First-principles data

Q: What does r²SCAN give for Ag at infinite dilution in orthorhombic Hf$_{3}$Co (Cmcm)?
A: The enthalpy of solution of Ag is 0.51 eV, the enthalpy of solution of Ag at saturation is 0.83 eV and the change in crystal volume on incorporating a single silver impurity is 7.5 Å^3.

Task: estimate the PBE0 result for monoclinic Pb$_{4}$TiO$_{6}$ (Cc).
Answer: E$_{g}$ (PBE0) 4.00 eV

Q: What does HSE give for SrV4O10 (P-1)?
A: The formation energy is -2.7 eV atom⁻¹.

Q: What does r2SCAN+rVV10 give for paraelectric antimony sulphoiodide (Pnma)?
A: The V/N is 30 A^3/atom.
Experiment gives it a volume of 29.73 Å³/atom (diffraction).

Task: estimate the r2SCAN+rVV10 result for orthorhombic strontium scandate (SrSc$_{2}$O$_{4}$) (Cmcm).
Answer: calculated band gap E$_{g}$ 3.3 eV

Task: estimate the r²SCAN result for rhombohedral Rh$_{3}$InSnSe$_{2}$ (R$\bar{3}$m).
Answer: calculated band gap E$_{g}$ 0.1 eV

Task: estimate the r²SCAN result for TlHgSe (C2/m).
Answer: ρ 8.91 g/cc, signed distance to the hull of all other phases (positive above) 35 meV/atom and cohesive energy E$_{c}$ 1.97 eV atom⁻¹

Q: What does r²SCAN give for orthorhombic La$_{2}$AlGe (Amm2)?
A: The mean energy for a set of vacant lattice sites is 1.94 eV.

Task: estimate the r²SCAN result for a (103) slab of tetragonal HfCuGe$_{2}$ (P4/nmm).
Answer: workfunction 4.5 eV

Q: What does r²SCAN give for the (01-12) surface of ZrNb2C3 (P-3m1) (slab: large)?
A: The CO adsorption energy (r2SCAN) is -0.883 eV.

Q: What does r²SCAN give for tetragonal LiSc$_{2}$Au$_{3}$ (P4/mmm)?
A: The γ (most stable face and termination) is 0.47 J/m^2 and the electron work function for the energetically most favorable surface orientation and termination is 2.70 eV.

Task: estimate the DD-RSH-CAM with spin-orbit coupling result for monoclinic LaSbS$_{3}$ (P2$_{1}$/c).
Answer: calculated band gap E$_{g}$ 2.7 eV

Q: What does r²SCAN give for La6ZnSi2 (Immm)?
A: The formation energy is -0.5 eV atom⁻¹.

Task: estimate the r²SCAN result for the (110) surface of Zn2Ni3SnO8 (C2/m).
Answer: surface energy 1.4 J/m^2

Q: What does r²SCAN give for a (211) slab of tetragonal CuAu$_{8}$ (I4/mmm)?
A: The surface energy is 1.1 J/m^2.

Q: What does r2SCAN+rVV10 give for the (001) surface of CoIn3Al8Sb12 (P1)?
A: The surface energy is 0.8 J/m^2.